Calculated properties

rev-vdW-DF2 gives the (11-20) surface of Ca4N2BrI in R-3m (5.6 Å film) a VBM depth below vacuum of 3.3 eV.
HSE06 gives the (100) surface of BaH2TeO2F4 in Pmn21 (12.3 Å film) a VBM depth below vacuum of 7.9 eV.
HSE06 predicts that a (100)-oriented surface of BaGaAlTe4 in P4/nbm, No. 125 (8.4 Å slab) has a VBM depth below vacuum of 6.0 eV.
r²SCAN gives a (10-11)-oriented surface of SrMg2As2 in P-3m1, No. 164 (10.1 Å slab) a VBM depth below vacuum of 4.0 eV.
HSE06+D3 predicts that a 2D form of NaH2I in P21/m, No. 11 (3-layer stack) has a VBM depth below vacuum of 6.6 eV.
PBEsol predicts that the (010) surface of MgCdSSe in Pm (18.7 Å film) has a VBM depth below vacuum of 6.1 eV.
r²SCAN predicts that a neutral S vacancy in a sheet of Ga2TeS (48-atom cell) (remark: doubtful) has a VBM depth below vacuum of 5.0 eV.
r2SCAN+rVV10 gives a sheet of α-SnSe in Pnma (2 layers) a VBM depth below vacuum of 4.6 eV. Experiment gives SnSe (orthorhombic (GeS-type, Pnma)) an ionisation energy of 4.92 eV ((100) face, XPS secondary cut-off).
WC gives the (100) surface of MgTe in P42/mnm (11.6 Å film) a VBM depth below vacuum of 6.1 eV.
r2SCAN+D3(BJ) predicts that a 2D form of Nb2Sn3S10 in C2/m, No. 12 (1 monolayer) has a VBM depth below vacuum of 5.8 eV.
HSE06 predicts that a (110)-oriented surface of Rb3TaSe2Po2 in Fmm2, No. 42 (21.2 Å slab) has a VBM depth below vacuum of 5.2 eV.
PBEsol gives a (11-20)-oriented surface of YInSe3 in R3c, No. 161 (10.6 Å slab) a VBM depth below vacuum of 6.0 eV.
HSE06 predicts that the (010) surface of Y2LuScO6 in P21/c (8.2 Å film) has a VBM depth below vacuum of 6.5 eV.
r²SCAN gives the (11-20) surface of Sc6ReO12 in R-3 (9.2 Å film) a VBM depth below vacuum of 2.9 eV.
r²SCAN predicts that the (010) surface of Al2AsSb in R-3m (3.8 Å film) has a VBM depth below vacuum of 4.7 eV.
HSE06 predicts that the (100) surface of CaB2C2 in I4/mcm (10.7 Å film) has a VBM depth below vacuum of 5.5 eV.
r²SCAN gives a (010)-oriented surface of Cd3S2Te in Fdd2, No. 43 (6.4 Å slab) a VBM depth below vacuum of 5.9 eV.
EV93 predicts that a (001)-oriented surface of KScTi2O6 in C2/c, No. 15 (8.8 Å slab) has a VBM depth below vacuum of 5.3 eV.
r²SCAN predicts that a (101)-oriented surface of RbCaCl3 in P4/mbm, No. 127 (8.7 Å slab) has a VBM depth below vacuum of 7.3 eV.
PBEsol gives the (110) surface of Rb2PdF3Cl in Amm2 (3.5 Å film) a VBM depth below vacuum of 5.0 eV.
r2SCAN+D4 gives a (101)-oriented surface of NaMgSb in P4/nmm, No. 129 (11.8 Å slab) a VBM depth below vacuum of 4.9 eV.
r²SCAN predicts that a (11-20)-oriented surface of CuAlF6 in R-3, No. 148 (4.8 Å slab) has a VBM depth below vacuum of 10.4 eV.
PBEsol gives the (010) surface of Pb4SnSe2Te3 in C2/m (4.4 Å film) a VBM depth below vacuum of 4.7 eV.
HSE06 gives a film, in (010) orientation, of SrWO4 (thickness ≈ 12 Å, indices referred to the ordered cell, S substituted for the outermost O) a VBM depth below vacuum of 7.0 eV.